According to PBEsol, a neutral Sc-on-In antisite in ScInN2 in C2/m (32-atom cell, from the pure elements) has a formation energy of -4.54 eV.

According to PBE+rVV10L+U, a sheet of CrBr2Cl (remark: doubtful: it includes the strain energy of another functional's geometry) has an alloy formation energy referenced to the corresponding CrBr3 and CrCl3 sheets of 2.711 meV per atom.

At the SevenNet-0 (machine-learned potential) level, CSi3O8 in P-4 shows a V/N of 12.8 Å3/atom.

According to PBE+D3(BJ), a sheet of Y2BNBr2 in Cm, monoclinic (number of layers: 2) has a mean nearest-neighbour distance of 2.191 Å, a thickness between the outermost atoms of 16.63 Å and an average spacing between adjacent layers of 9.880 Å.

At the PBEsol level, W2CO in P3m1, trigonal shows an a of 2.937 Å, a lattice parameter c of 6.420 Å, a density ρ of 13.70 g/cm^3, a mean nearest-neighbour distance of 2.010 Å and a shortest interatomic contact of 1.960 Å.

According to PET-OMat-S (machine-learned potential), Cd2NF in R-3m has a V/N of 15.3 Å3/atom.

At the PBE+D3(BJ) level, the (010) ordered In0.6Ga0.4As surface in Cm, monoclinic (6.4 Å slab) shows an electron affinity χ of 4.34 eV.

At the LDA level, a sheet of AsP shows an electron affinity χ of 4.07 eV.

According to PBEsol, the (100) surface of Si3C2Ge in I-4m2 (6.5 Å film) has a mean nearest-neighbour distance of 1.946 Å, a slab thickness between the outermost nuclei of 5.725 Å and a shortest interatomic contact of 1.824 Å.

According to r²SCAN, V_{N}^{0} (site 5 of 8) in ordered Ge2.5Sn0.5N4 in Pm, monoclinic (28-atom supercell) has a largest single-site spin moment (m_max) of 0.088 Bohr magnetons.

According to PBE, the (100) AuSn2Sb2 surface in Aea2, orthorhombic (6.6 Å slab) has a DOS near E_F (about ±0.2 eV) of 0.589 states/eV per atom.

At the r2SCAN+rVV10 level, Cr2TiS4 in C2/m, monoclinic shows a DOS near E_F (about ±0.2 eV) of 0.410 states/eV per atom, an electron spin polarization in an energy window around E_F of 41.12 % and a largest single-site spin moment (m_max) of 2.678 Bohr magnetons.

According to BLYP, the (110) ordered Ga0.5Al0.5N surface in P4/mmm, tetragonal (18.6 Å slab) has an electron affinity χ of 3.51 eV.

According to r²SCAN, V_{Si}^{0} in β-Si3N4 (28-atom supercell) has a largest single-site spin moment (m_max) of 0.736 Bohr magnetons.

According to PBEsol, InGaO3 in R3c, rhombohedral has a V/N of 11.0 Å3/atom. In the lab, InGaO3 (P63/mmc) shows a volume of 11.42 Å³/atom (diffraction).

At the PBE+D3(BJ) level, Cd substituting for Ga (site 1 of 3) in InGa3Se3S in P3m1 (8.33% Cd) shows an a of 3.824 Å, a lattice parameter c of 15.73 Å, an average distance from the dopant site to its 4 nearest neighbors of 2.594 Å and an atomic volume change ΔΩ/Ω_0 of 0.471 %.